How well do first-principles methods describe C6H12N4O6 (P21/c)?

### Volume
| source | value | notes |
|---|---|---|
| r2SCAN+rVV10 | 9.13 Å³/atom | calculated |
| lab | 10.08 Å³/atom | 300 K, diffraction |